crystal & symmetry & system & functional & mean atomic volume [Å³ per atom] & lab value \\
\hline
MgY$_{2}$ScO & P4/mmm & - & SCAN+rVV10 & 21 & - \\
Ta$_{3}$NbRh$_{4}$In$_{2}$ & Amm2 & +1.6% biaxial strain in the (010) plane & PET-OMAD-S (machine-learned potential) & 17 & - \\
A15 Mo$_{3}$Ir & - & - & BEEF-vdW & 16 & - \\
Al$_{2}$SbAs & P-4m2 & 3 + 3 superlattice & DFT-PBEsol & 26 & - \\
Gd$_{3}$HfO & P-4m2 & - & HSE12s & 24 & - \\
LaPt$_{4}$Al$_{3}$ & R-3m & +2.25% biaxial strain in the (11-20) plane & PET-OMat-S (machine-learned potential) & 18 & - \\
Co$_{2}$CuAl$_{2}$ & Cm & - & DFT-PBEsol & 12 & - \\
Ca2Bi2O7 & P-1 & - & DFT-PBEsol & 16 & - \\
WRuRhPt & Pmmm & - & DFT (LDA) & 14 & - \\
Pb$_{3}$O$_{4}$ & Pbam & - & r2SCAN+rVV10 & 16 & Pb3O4 (P42/mbc): volume = 18.20 Å³/atom (293 K, diffraction) \\
Pb$_{6}$CdSe$_{7}$ & I4/mmm & +1% biaxial strain in the (110) plane & GFN1-xTB (tight binding) & 27 & - \\
L12 AlCu$_{3}$ & - & - & optB88-vdW & 13 & - \\